First-principles data

1. ordered In0.6Al0.4P0.6As0.4 (space group Cm, No. 8): DFT-PBEsol a 13.59 Å, b-axis lattice constant 4.088 Å, lattice constant c 10.04 Å, ρ 4.394 g/cm³, average nearest-neighbor distance 2.443 Å, β (conventional cell) 119.7 deg
2. yttrium tantalum oxide (YTaO4) (space group I-4m2, No. 119): DFT (r2SCAN) a 3.994 Å, lattice constant c 11.10 Å, ρ 6.266 g/cm³, average nearest-neighbor distance 2.015 Å, smallest first-neighbour distance of yttrium 2.153 Å, d_max from Y to its first coordination shell 2.153 Å; vs measured: YTaO4 (phase not stated): density 7.5 g/cm³ (Nb-activated phosphor)
3. NaNO2 (space group Imm2, No. 44): DFT-PBEsol a 3.571 Å, b-axis lattice constant 5.420 Å, lattice constant c 5.527 Å, ρ 2.142 g/cm³, average nearest-neighbor distance 1.566 Å, smallest first-neighbour distance of nitrogen 1.262 Å; vs measured: a = 3.518, b = 5.382, c = 5.535 Å (120 K, on the paper's own axes), density 2.168 g/cm³ (body-centered orthorhombic)
4. ordered Cd0.5Zn0.5Te (space group P3m1, No. 156): DFT-PBEsol a 4.410 Å, lattice constant c 7.302 Å, ρ 5.846 g/cm³, average nearest-neighbor distance 2.673 Å, smallest first-neighbour distance of tellurium 2.628 Å, d_max from Te to its first coordination shell 2.790 Å
5. fergusonite LaNbO4 (space group C2/c): DFT-PBEsol a 7.248 Å, b-axis lattice constant 11.43 Å, lattice constant c 5.157 Å, ρ 6.022 g/cm³, average nearest-neighbor distance 1.974 Å, β (conventional cell) 130.2 deg; vs measured: a = 5.558, b = 11.529, c = 5.201 Å (monoclinic fergusonite, 300 K, I2/a setting, powder XRD, on the paper's own axes), density 5.906 g/cm³ (monoclinic, powder, X-ray density, XRD unit cell)
6. KTlTeF6 (space group P4_2/mmc, No. 131), external pressure of 3 GPa: DFT (LDA) a 5.774 Å, lattice constant c 8.053 Å, ρ 6.002 g/cm³, average nearest-neighbor distance 2.232 Å, average F-site bond length (first coordination sphere) 2.056 Å
7. potassium lanthanum tin oxide (KLaSn2O6) (space group P4/mmm, No. 123): DFT-PBEsol a 4.040 Å, lattice constant c 8.157 Å, ρ 6.378 g/cm³, average nearest-neighbor distance 2.180 Å, smallest first-neighbour distance of tin 2.006 Å, d_max from Sn to its first coordination shell 2.072 Å
8. W3MoS2Se6 (space group P3m1), -1% uniaxial strain along [1-100]: PBE+D3(BJ) a 3.224 Å, lattice constant c 25.25 Å, ρ 8.607 g/cm³, average nearest-neighbor distance 2.485 Å, smallest first-neighbour distance of tungsten 2.411 Å, d_max from W to its first coordination shell 2.538 Å